{"compound": "Nb3WS3Se4Te", "space_group": "Cm", "method": "r²SCAN+D3(BJ)", "density [g/cm³]": 6.462, "mean distance to the nearest neighbour [Å]": 2.507, "lattice constant a [Å]": 26.34, "lattice constant b [Å]": 3.406, "lattice constant c [Å]": 5.889, "β of the conventional cell [°]": 102.9}
{"compound": "YSc2InN4 (yttrium scandium indium nitride)", "space_group": "I4/mmm", "system": "Pb atom occupying a Sc lattice site (Pb_Sc), 1/8 substitution", "method": "r²SCAN+rVV10", "remark": "doubtful: the moment doesn't fit the electron count, so bands are partly filled on this k-mesh", "net spin moment of the cell [μB]": 0.869, "largest spin moment on one atom [μB]": 0.135}
{"compound": "ordered In0.5Ga0.5AlO3", "space_group": "Cm", "method": "mBJ", "mean electron mass [electron masses]": 0.39}
{"compound": "In4AsP3", "space_group": "P-43m", "method": "HSE06@PBE", "theoretical widest gap near the Fermi level [eV]": 0.970, "theoretical gap between filled and empty levels [eV]": 0.970}
{"compound": "Sn3PbO4", "system": "neutral Sn vacancy (site 1 of 2) in a sheet, 32-atom cell", "method": "r²SCAN+rVV10", "remark": "doubtful", "ionization potential [eV]": 5.69}
{"compound": "Pt3Pd3Si2Ge", "space_group": "P-6", "method": "MS2", "remark": "doubtful: it includes the strain energy of another functional's geometry", "energy of mixing from PtPdSi and PtPdGe in the P-62m structure [meV/atom]": -14.44}
{"compound": "ordered Hf0.5Zr0.5O2", "space_group": "P-4m2", "system": "Y atom occupying a Zr lattice site (Y_Zr), 1/4 substitution", "method": "GGA-PBE", "remark": "doubtful: it includes the strain energy of another functional's geometry", "substitution energy [eV]": 2.14}
{"compound": "hcp aluminium", "space_group": "P6_3/mmc", "system": "(10-10) face, 9.8 Å thick film", "method": "WC", "work function [eV]": 4.13, "observed": "Al (Fm-3m): work function 4.2 eV (approximate)"}
{"compound": "intermetallic CuAl5", "space_group": "P2/m", "system": "(001) face, 6.7 Å thick film", "method": "PW91", "remark": "doubtful: it includes the strain energy of another functional's geometry", "surface energy [J/m²]": 0.75}
{"compound": "IrCu5Al4", "space_group": "C2/m", "system": "(010) surface, 8.0 Å film", "method": "GGA-PBEsol", "mean distance to the nearest neighbour [Å]": 2.439, "distance between the film's outermost nuclei [Å]": 6.388, "shortest distance between two atoms [Å]": 2.367}
{"compound": "LiTiO2 (lithium titanium oxide)", "space_group": "I4_1/amd", "system": "(100) face, 10.2 Å thick film", "method": "GGA-PBE", "surface energy [J/m²]": 0.92}
{"compound": "Ga2ScAlO6 (gallium scandium aluminum oxide)", "space_group": "R3", "method": "GGA-PBEsol", "mean electron mass [electron masses]": 0.36}
{"compound": "CaGe2", "space_group": "P63mc", "system": "(11-20) surface, 4.0 Å film", "method": "GGA-PBEsol", "work function [eV]": 3.36}
{"compound": "Ba2LaCu2TaO8", "space_group": "P4/mmm", "system": "N atom occupying an O lattice site (N_O) (2-fold site), 1/16 substitution", "method": "GGA-PBE", "lattice constant a [Å]": 4.024, "lattice constant c [Å]": 12.08, "mean distance from the doped site to its 2 nearest neighbours [Å]": 1.981, "change in volume per atom [%]": -0.574}
{"compound": "FeO", "space_group": "P42/mmc", "method": "GGA-PBE", "remark": "not the ground state", "lattice constant a [Å]": 2.795, "lattice constant c [Å]": 5.201, "density [g/cm³]": 5.871, "mean distance to the nearest neighbour [Å]": 1.909, "shortest distance between two atoms [Å]": 1.909, "observed": "FeO (wüstite, NaCl type, Fm-3m): density 5.7 g/cm³ (iron-deficient Fe1-xO)"}
{"compound": "GeSiO4", "space_group": "P21", "method": "GGA-PBEsol", "lattice constant a [Å]": 5.000, "lattice constant b [Å]": 5.038, "lattice constant c [Å]": 7.036, "density [g/cm³]": 3.087, "mean distance to the nearest neighbour [Å]": 1.665, "β of the conventional cell [°]": 90.21}
{"compound": "ordered In0.75Ga0.25As", "space_group": "R3m", "system": "Zn atom occupying an In lattice site (Zn_In) (site 3 of 3), x_Zn = 16.7%", "method": "r²SCAN", "lattice constant a [Å]": 4.202, "lattice constant c [Å]": 41.16, "mean distance from the doped site to its 4 nearest neighbours [Å]": 2.494, "change in volume per atom [%]": -3.175}
{"compound": "NiCr2O4 (nickel(II) chromite)", "space_group": "I4_1/amd", "system": "Au atom occupying a Ni lattice site (Au_Ni), 1/4 substitution", "method": "DFT-LDA", "remark": "doubtful: it includes the strain energy of another functional's geometry", "substitution energy [eV]": 2.30}
{"compound": "ordered GeS0.2Se0.4Te0.4", "space_group": "R3m", "system": "(11-20) face, 8.0 Å thick film", "method": "LAK", "theoretical band gap [eV]": 0.74}
{"compound": "intermetallic AlCu", "space_group": "R-3m", "method": "GGA-PBE", "density of states within about 0.4 eV of the Fermi level [states/eV per atom]": 0.344}
{"compound": "GaAl3O6", "space_group": "R-3", "method": "GGA-PBE", "theoretical smallest direct gap [eV]": 4.880, "observed": "GaAl3O6 (alloy, R-3c): band gap 7.88 eV (film, XPS energy-loss onset)"}
{"compound": "GeHf2O6", "space_group": "C222", "system": "N atom occupying an O lattice site (N_O) (next to 2 Hf), x_N = 4.17%", "method": "HSE06@PBE", "theoretical widest gap near the Fermi level [eV]": 2.278, "theoretical gap between filled and empty levels [eV]": 2.275, "net spin moment of the cell [μB]": 1, "largest spin moment on one atom [μB]": 0.272}
{"compound": "face-centered cubic titanium", "system": "substitutional Mn (Mn_Ti), 1/27 substitution", "method": "optB86b-vdW", "density of states within about 0.4 eV of the Fermi level [states/eV per atom]": 1.638, "spin polarisation near the Fermi level [%]": -0.70, "net spin moment of the cell [μB]": 2.406, "largest spin moment on one atom [μB]": 2.663}
{"compound": "Rb3Ge3BrCl2I6", "space_group": "Cm", "method": "MACE-MPA-0 (machine-learned potential)", "volume [Å³ per atom]": 42.1}
{"compound": "PtGeO3", "space_group": "Cc", "system": "Ga atom occupying a Ge lattice site (Ga_Ge), x_Ga = 16.7%", "method": "GGA-PBEsol", "lattice constant a [Å]": 4.215, "lattice constant b [Å]": 11.84, "lattice constant c [Å]": 5.128, "mean distance from the doped site to its 5 nearest neighbours [Å]": 2.007, "change in volume per atom [%]": -0.371}
{"compound": "ordered Sb2S1.5Te1.5", "system": "neutral vacancy on the Sb sublattice (V_Sb) (next to 1 S and 5 Te) in a sheet, 20 atoms/cell", "method": "RPBE", "theoretical widest gap near the Fermi level [eV]": 0.550, "theoretical gap between filled and empty levels [eV]": 0.000}
{"compound": "ordered Ge0.5SiSn0.5C", "space_group": "I-4m2", "method": "r²SCAN", "density of states within about 0.4 eV of the Fermi level [states/eV per atom]": 0.102}
{"compound": "ordered HfS0.5SeTe0.5", "space_group": "P3m1", "method": "vdW-DF-cx", "remark": "doubtful", "density of states within about 0.4 eV of the Fermi level [states/eV per atom]": 0.140}
{"compound": "GaAl2As3", "space_group": "P3m1", "system": "(11-20) surface, 10.1 Å film", "method": "DFT-LDA", "electron affinity [eV]": 4.63}
{"compound": "ordered TiSi0.5Ge0.5", "space_group": "C2/m", "system": "(010) face, 5.5 Å thick film", "method": "GGA-PBE", "surface energy [J/m²]": 1.63}
{"compound": "Mg2ZnO3 (magnesium zinc oxide)", "space_group": "P-3m1", "system": "neutral vacancy on the Zn sublattice (V_Zn), +3% biaxial strain in the (0001) plane (cubic {111}), 24-atom supercell", "method": "GGA-PBE", "net spin moment of the cell [μB]": 1.999, "largest spin moment on one atom [μB]": 0.132}
{"compound": "In2Ga2AlAs5", "space_group": "Cm", "method": "r²SCAN", "remark": "doubtful: it includes the strain energy of another functional's geometry", "energy of formation [eV per atom]": -0.45}